MnCo4In (P63mc)
functional: PBE
atomic volume: 13.0 A^3/atom

δ-tungsten mononitride (P6̄m2)
functional: PET-OMat-S (machine-learned potential)
ΔE relative to P63mc: 66.84 meV per atom

Zr₃Co₃Ge₂Si (P6̄)
functional: SevenNet-l3i5 (machine-learned potential)
bulk elastic modulus: 160 GPa

Nb₂VN₃ (niobium vanadium nitride) (C2/m), (001)-plane biaxial strain: +3%, cell clamped out of plane
functional: r2SCAN
DOS near EF (about ±0.4 eV): 0.280 states/eV per atom
ΔE vs. the undeformed cell: 40.30 meV per atom
average in-plane stress (tensile positive): 20.40 GPa

GeSi₂C₂Sn (P3m1)
functional: r2SCAN
DOS near EF (about ±0.4 eV): 0.114 states/eV per atom

Mg₃CdZn₂Se₆ (magnesium cadmium zinc selenide) (P3m1), applied [11̄00]–[0001] shear of +3.38%
functional: PBE
remark: doubtful
mean electronic dielectric constant ε∞: 5.956
long-wavelength refractive index n∞ averaged over polarisation directions: 2.441

Ti₂NbVO₈ (titanium niobium vanadium oxide) (Pmmm)
functional: PBE
DOS near EF (about ±0.4 eV): 0.411 states/eV per atom
spin polarisation of the electronic states near the Fermi level: 62.68 %
largest local spin magnetic moment μ_spin: 1.266 Bohr magnetons

Ti₂SiGe (P6̄m2), -1.6% biaxial strain parallel to (0001)
functional: optB88-vdW
mean carrier speed at the Fermi energy: 3.075 10⁵ m/s
average in-plane stress (tensile positive): -1.813 GPa

BaPbO3 (Imma), started as C2/m
functional: PBEsol
atomic volume: 15.8 A^3/atom
experimental value: volume 15.44 Å³/atom (diffraction)

anatase-type zirconia
functional: PBE0@PBE
calculated VBM–CBM gap: 6.64 eV
experimental value: ZrO2 (P21/c): band gap 5.3 eV

LuYOsAg intermetallic (F4̄3m)
functional: r2SCAN
formation energy: -0.32 eV/atom

GaAl₂NP₂ (P3m1)
functional: PBE0
calculated minimum vertical band gap: 1.510 eV

zinc selenide (P6₃mc), at the lattice parameters of ZnS
functional: PBEsol
remark: without LO-TO splitting
ω_max(Γ): 278 cm-1
experimental value: unstrained ZnSe (zinc blende, F-43m): highest zone-centre phonon 205 cm⁻¹ (powder, 300 K, Raman scattering)

Pb₂Sn₈Se₅Te₅ (Cm), -2.4% biaxial strain parallel to (001)
functional: LDA
calculated VBM–CBM gap: 0.00 eV

Li₃Ga intermetallic (Fm3̄m)
functional: MACE-MPA-0 (machine-learned potential)
VRH shear modulus G: 14.41 GPa
E_VRH: 35.61 GPa
elastic stiffness c11: 29.60 GPa
elastic stiffness c12: 18.82 GPa
elastic stiffness c44: 27.14 GPa
Voigt-Reuss-Hill Poisson ratio ν_VRH: 0.235

In2Sc3Al3N8 (Pm)
functional: PBE
density: 4.356 g/cm³
average nearest-neighbour interatomic distance: 1.990 Å
lattice constant a: 5.993 Å
cell parameter along the b axis: 3.379 Å
c-axis lattice parameter: 10.49 Å
β angle of the conventional unit cell: 90.25 deg